When tetragonal CuIn [P4/mmm] is calculated with DFT (PBE) (remark: doubtful), the length of lattice vector a is 3.070 Å and the unit cell dimension c is 3.767 Å.
When Bi2FeScO6 [R3] is calculated with MACE-MPA-0 (machine-learned potential), the lowest Γ-point phonon frequency excluding acoustic modes (imaginary reported as negative) is 77.95 1/cm.
We ran DFT (PBE) on rhombohedral AsFe4InTi2 [R-3m] and found that its length of lattice vector a is 4.185 Å, its unit cell dimension c is 20.47 Å, its ρ is 8.162 g/cc and its average distance from each atom to its closest neighbor is 2.458 Å.
When monoclinic GeO6Ti2 [C2] is calculated with DFT-LDA (remark: doubtful), the average electron effective mass is 1.68 m_e.
When CuAl2-type CrSb2 (moments aligned ferromagnetically) is calculated with DFT (PBEsol), the formation energy is 0.1 eV per atom.
We ran optB86b-vdW on MgTaNbO6 [P-421m] and found that its average electron effective mass is 1.68 m_e.
When InCu3O2 [Cmme] is calculated with DFT-LDA (remark: doubtful: it relaxed to a cell whose proportions differ from the given one's by over 8%), the density of states within about 0.4 eV of the Fermi energy is 0.239 states/eV per atom.
We ran DFT (PBE) on GaAl2Sb3 [P3m1] (remark: doubtful: it includes the strain energy of another functional's geometry) and found that its formation energy is -0.2 eV per atom.
We ran rev-vdW-DF2 on monoclinic PtTaTe4 [P2/m] and found that its formation energy is -0.2 eV per atom.
When Hf3Nb2Cr3N8 [Pm] is calculated with MACE-MPA-0 (machine-learned potential), the formation energy is -1.1 eV per atom.
When rock-salt AsGa is calculated with DFT (PBEsol), the cell volume per atom is 19 Å^3/atom. Experimentally, AsGa (F-43m) has a volume of 22.59 Å³/atom (diffraction).
We ran DFT (PBEsol) on monoclinic NbO5Ta [P2/m] and found that its cell volume per atom is 14 Å^3/atom.
When orthorhombic CoCu2Ni [Pmm2] (+2% [100] uniaxial strain) is calculated with WC, the computed band gap is 0.0 eV.
We ran DFT-LDA on trigonal HfS7SeSn3 [P3m1] (remark: doubtful: it includes the strain energy of another functional's geometry) and found that its formation energy is -0.8 eV per atom.
When rhombohedral AlO4ScZn [R3m] (+2% (0001) biaxial strain, out-of-plane dimension fixed) is calculated with HSE06 hybrid DFT, the computed band gap is 4.9 eV.
We ran MACE-MPA-0 (machine-learned potential) on cubic HgO6OsSr2 [Fm-3m] and found that its cell volume per atom is 15 Å^3/atom.